{"compound": "InSe", "space_group": "#216", "method": "vdW-DF-cx", "atomic volume [Å³/atom]": 35.2}
{"compound": "Ga2CO", "space_group": "#160", "method": "WC", "calculated energy gap [eV]": 0.00}
{"compound": "ordered Mg0.5Cd0.5Te", "space_group": "#160", "system": "+1.5% biaxial strain in the (0001) plane", "method": "PET-OMat-S (machine-learned potential)", "atomic volume [Å³/atom]": 36.1}
{"compound": "MgLiP", "space_group": "#62", "method": "MACE-MPA-0 (machine-learned potential)", "bulk modulus [GPa]": 57}
{"compound": "NbVO5", "space_group": "Cm", "system": "+0.8% biaxial strain in the (001) plane", "method": "PBEsol", "direction-averaged hole mass m_h (harmonic mean) [mₑ]": 2.069, "energy relative to the unstrained structure [meV per atom]": 1.595, "mean biaxial stress (tension positive) [GPa]": 2.707}
{"compound": "ordered SnSe0.75Te0.25", "space_group": "#99", "system": "on the lattice of Pb4Se3Te", "method": "LDA", "remark": "doubtful: the gap is so narrow that the bands may be inverted", "electron band mass [mₑ]": 0.16}
{"compound": "BaSnHf2O6", "space_group": "#38", "method": "MACE-MPA-0+D3(BJ) (machine-learned potential)", "E_f [eV/atom]": -3.18}
{"compound": "15R-SiC", "system": "+1% biaxial strain in the (0001) plane, other dimensions held", "method": "r2SCAN", "lowest optical-branch frequency at the BZ center (negative for an imaginary mode) [cm⁻¹]": 170.3, "mean clamped-ion dielectric constant": 6.662, "n_avg (long-wavelength limit, mean over directions)": 2.581, "double refraction (n_e − n_o)": 0.028, "experimental value": "SiC (15-layer polytype, R3m): size of the birefringence 0.0474 (doped, at 584 nm, interference fringes in a prism); unstrained SiC (15R, R3m): electronic permittivity 6.742 (along c, 300 K), refractive index 2.65 (in the basal plane)"}
{"compound": "Mg3AsH3", "space_group": "Pm-3m", "method": "WC", "direction-averaged hole mass m_h (harmonic mean) [mₑ]": 0.655}
{"compound": "NbWCN", "space_group": "#8", "method": "r2SCAN+SOC", "mean density of states in a window of roughly ±0.4 eV centred on E_F [states/eV per atom]": 0.117}
{"compound": "Cd3PBi", "space_group": "Cmme", "method": "PBEsol", "unit-cell edge length a [angstrom]": 7.681, "unit-cell parameter b [angstrom]": 10.60, "unit-cell edge length c [angstrom]": 6.340, "density ρ [g/cm³]": 7.427, "average nearest-neighbor distance [angstrom]": 2.696, "shortest center-to-vertex distance in the Bi coordination polyhedron [angstrom]": 3.012}
{"compound": "AuBiH4", "space_group": "Cmmm", "system": "at 3 GPa", "method": "rev-vdW-DF2", "mean density of states in a window of roughly ±0.2 eV centred on E_F [states/eV per atom]": 0.244}
{"compound": "InAl3P2As2", "space_group": "Pmm2", "system": "at 1 GPa", "method": "PBEsol+SOC", "calculated energy gap [eV]": 0.99}
{"compound": "ordered AlP0.5Sb0.5", "space_group": "#160", "system": "on the lattice of Al2PAs", "method": "PBE+D3(BJ)", "remark": "doubtful: the gap is so narrow that the bands may be crossed or inverted", "calculated energy gap [eV]": 0.07}
{"compound": "ordered CdSe0.5S0.5", "space_group": "#186", "method": "PBE", "remark": "doubtful: it includes the strain energy of another functional's geometry", "E_f [eV/atom]": -0.61}
{"compound": "In3Al3N5P", "space_group": "P3m1", "system": "+2.4% biaxial strain in the (0001) plane", "method": "PET-OMAD-S (machine-learned potential)", "energy relative to the unstrained structure [meV per atom]": 8.411, "mean biaxial stress (tension positive) [GPa]": 4.162}
{"compound": "Co7PtPd6", "space_group": "#123", "system": "at 16 GPa", "method": "r2SCAN", "magnetic moment [μ_B/atom]": 1.16}
{"compound": "SnGeS4", "system": "sheet, on the lattice of SnGeSe4", "method": "HSE06+D3(BJ)", "ionization energy [eV]": 7.49}
{"compound": "ordered Hg0.5Zn0.5Se", "space_group": "#160", "system": "-2% biaxial strain in the (0001) plane", "method": "PET-OMat-S (machine-learned potential)", "remark": "without LO-TO splitting", "ω_max(Γ) [cm⁻¹]": 197}
{"compound": "ThAs2", "space_group": "#129", "method": "r2SCAN+SOC", "E_f [eV/atom]": -1.22}
{"compound": "ordered GeS0.5Te0.5", "space_group": "#8", "system": "-1.5% biaxial strain in the (100) plane", "method": "LDA", "unit-cell edge length a [angstrom]": 7.148, "unit-cell parameter b [angstrom]": 3.898, "unit-cell edge length c [angstrom]": 6.657, "density ρ [g/cm³]": 5.768, "average nearest-neighbor distance [angstrom]": 2.565, "shortest center-to-vertex distance in the Ge coordination polyhedron [angstrom]": 2.479}
{"compound": "omega-Ti", "method": "EAM (force field)", "lowest optical-branch frequency at the BZ center (negative for an imaginary mode) [cm⁻¹]": -91.57}
{"compound": "In3Ga2BN6", "space_group": "#156", "system": "at 2.5 GPa", "method": "PBE", "atomic volume [Å³/atom]": 12.8}
{"compound": "ordered Ga0.25Al0.75N", "space_group": "#6", "system": "+3.6% uniaxial strain along [100]", "method": "PET-OMAD-S (machine-learned potential)", "atomic volume [Å³/atom]": 10.9}
{"compound": "Co2Ni3Si10", "space_group": "#71", "system": "+0.75% shear strain between [100] and [001]", "method": "PBE", "average nearest-neighbor distance [angstrom]": 2.319, "shortest center-to-vertex distance in the Ni coordination polyhedron [angstrom]": 2.336, "largest Ni–ligand distance in the first coordination shell [angstrom]": 2.355}
{"compound": "AlBP2", "space_group": "P3m1", "method": "PBEsol", "mean density of states in a window of roughly ±0.2 eV centred on E_F [states/eV per atom]": 0.298}
{"compound": "ordered Mg0.5Cd0.25Zn0.25O", "space_group": "#8", "method": "r2SCAN", "calculated minimum direct band gap [eV]": 1.684}
{"compound": "fluorite-type LuH2", "space_group": "#225", "system": "-1% biaxial strain in the (001) plane", "method": "PBEsol", "mean density of states in a window of roughly ±0.2 eV centred on E_F [states/eV per atom]": 0.191, "mean Fermi speed [10⁵ m/s]": 7.212, "energy relative to the unstrained structure [meV per atom]": 1.141, "mean biaxial stress (tension positive) [GPa]": -1.545}
{"compound": "AuCrS2", "space_group": "P-3m1", "method": "RPBE", "magnetic moment [μ_B/atom]": 0.75}
{"compound": "WMoN3F3", "space_group": "#8", "system": "+2.4% biaxial strain in the (100) plane, other dimensions held", "method": "PBEsol", "average nearest-neighbor distance [angstrom]": 1.860, "shortest center-to-vertex distance in the N coordination polyhedron [angstrom]": 1.696, "largest N–ligand distance in the first coordination shell [angstrom]": 1.858}
{"compound": "VNb", "space_group": "#11", "method": "PBE", "calculated energy gap [eV]": 0.00}
{"compound": "In3P2Sb", "space_group": "#21", "method": "PBEsol", "ΔE relative to the I-4m2 configuration [meV per atom]": -1.094}